First-principles data

formula	symmetry	system	lab value	method	net magnetic moment [μB/atom]
CsCl-type FeAl	-	+1.6% biaxial strain in the (001) plane, other dimensions held	-	r²SCAN	1.00
L10 FePt	P4/mmm, tetragonal	+1.5% biaxial strain in the (001) plane	unstrained FePt (P4/mmm): net moment 1.7 μB/atom	SCAN	1.79